DFT results

1. foordite tin niobate: PBE0 unit cell dimension a 17.134 Å, b 4.876 Å, cell length c 5.589 Å, β 91.60 deg [measured: SnNb2O6 (C2/c): a = 17.12 Å (film, 20 nm, X-ray diffraction, on the paper's own axes)]
2. hexagonal lanthanum sesquioxide: HSEsol, Reuss's bound, as under hydrostatic pressure bulk modulus B 123 GPa [measured: bulk modulus 113 GPa (powder, high-pressure equation of state)]
3. geikielite (MgTiO3) [R-3]: LAK second-order elastic constant C33 287 GPa, second-order elastic constant C44 85.6 GPa, second-order elastic constant C66 102 GPa
4. CeNiC2 [Amm2]: OFR2 bulk modulus B 163 GPa
5. CoSb2O6 [P42/mnm]: PBE+D3 (remark: D3 may have made this false; in its own antiferromagnetic order) net magnetic moment μ 0.00 μB per atom
6. alpha-alane (aluminum trihydride): B3LYP V/N 9.1 A^3/atom [measured: AlH3 (Pnnm): volume 9.52 Å³/atom (293 K, diffraction)]
7. zinc-blende ZnSe [F-43m]: r2SCAN meta-GGA maximum Gamma-point phonon wavenumber with the LO-TO correction 248 cm⁻¹, ω_LO(Γ) 248 cm⁻¹ [measured: zone-centre LO phonon 246 cm⁻¹ (zincblende, infrared lattice spectra)]
8. rock-salt lanthanum monoantimonide: BEEF-vdW E_f -1.26 eV atom⁻¹ [measured: formation enthalpy -261.1 kJ/mol (300 K, direct-reaction isoperibol calorimetry)]
9. B2 caesium chloride, on the r2SCAN+rVV10 structure: QSGW with the vertex theoretical smallest direct band-gap energy E_g,dir 8.56 eV [measured: band gap 8.3 eV]
10. MnGa4 [Im-3m]: r2SCAN+D4 unit cell dimension a 5.543 Å [measured: a = 5.596 Å (cubic PtHg4 type, 300 K, powder X-ray diffraction)]
11. europium(III) tungstate [C2/c]: r2SCAN meta-GGA Eu spin magnetic moment m_s 5.96 μB
12. rock-salt LaS [Fm-3m]: BLYP Γ-point TO mode frequency 232 cm⁻¹
13. perovskite rubidium cobalt trifluoride: PBE+U maximum Gamma-point phonon wavenumber with the LO-TO correction 427 cm⁻¹
14. calcium zinc oxysulfide [P6_3mc]: HSEsol theoretical smallest direct band-gap energy E_g,dir 3.99 eV [measured: band gap 4.27 eV (powder, diffuse reflectance)]
15. spinel tritin tetranitride: r2SCAN, at 300 K with vibrations V/N 13.3 A^3/atom
16. cubic CaTiO3 [Pm-3m]: r2SCAN meta-GGA unit cell dimension a 3.851 Å [measured: a = 3.85 Å (cubic perovskite, pseudocubic)]
17. CrB-type niobium monoboride: optB86b-vdW E_f -0.81 eV atom⁻¹
18. BiPS4 [Ibca]: r2SCAN0 unit cell dimension a 11.157 Å, b 10.641 Å, cell length c 20.029 Å [measured: a = 10.601, b = 11.112, c = 19.661 Å (diffraction, on the paper's own axes)]
19. strontium gallium sulfide [Fddd]: PBE0 (remark: of the electrons alone, at long wavelengths) real part of the refractive index 2.15, double refraction 0.204
20. ZnMn2O4 [I41/amd]: optB88-vdW E_f -1.85 eV atom⁻¹ [measured: formation enthalpy -1337 kJ/mol (hetaerolite, 298.15 K)]
21. calcium subnitride [R-3m]: PBE, Reuss's bound, as under hydrostatic pressure bulk modulus B 32 GPa [measured: bulk modulus 45 GPa (synchrotron powder XRD in a diamond-anvil cell at room temperature)]
22. sodium aluminum hexafluoride [P2_1/c]: B3LYP static dielectric constant κ 7.1 [measured: static permittivity 6 (bulk value)]
23. Ba3Gd2P4S16 [Pbcn]: DFT (PBEsol) E_f -1.22 eV atom⁻¹
24. wurtzite GaN [P63mc]: r2SCAN meta-GGA V/N 11.4 A^3/atom [measured: volume 11.52 Å³/atom (diffraction)]